First-principles data

## Pt4Be3 (I4/mmm)
r2SCAN meta-GGA results
magnetization M: 0.00 μ_B/atom

## D03 Fe3Ge
r2SCAN meta-GGA results
highest magnetic moment on any atom: 2.71 μ_B
saturation magnetisation μ_0M_s: 1.76 T
Fermi-level spin polarization magnitude: 47 %
energy of the lowest non-ferromagnetic order relative to the ferromagnetic state: 96 meV per magnetic atom
expt.: saturation moment per atom = 1.323 μB (saturation magnetisation); Fe3Ge (Pm-3m): ordered moment = 2.2 μB (for Fe, by magnetisation measurements)

## NaSrAg4 (F-43m)
r2SCAN meta-GGA results
volume: 22.4 Å^3/atom

## ThSbSe (P4/nmm)
r2SCAN meta-GGA results
density ρ: 8.90 g/cm3
ΔE vs. competing phases: 35 meV atom⁻¹
cohesive energy Ec: 5.12 eV/atom
DOS at the Fermi level: 0.44 per eV per atom